Computed values

| compound | space group | case | functional | remark | highest optical phonon frequency at Γ [cm⁻¹] | experiment |
|---|---|---|---|---|---|---|
| ordered In0.8Ga0.2As | Imm2 | -3% uniaxial strain along [100] | vdW-DF2 | without LO-TO splitting | 211 | unstrained In0.8Ga0.2As (alloy, F-43m): highest zone-centre phonon = 250 cm⁻¹ (far-infrared reflectivity) |
| CuAl2-type AgIn2 | - | -4.5% biaxial strain in the (110) plane | PET-OMAD-S (machine-learned potential) | without LO-TO splitting | 228 | - |